DFT results

[LDA] C in I4/mmm: V/N = 6.6 A^3/atom [expt.: C (Fd-3m): volume = 5.67 Å³/atom (303 K, diffraction)]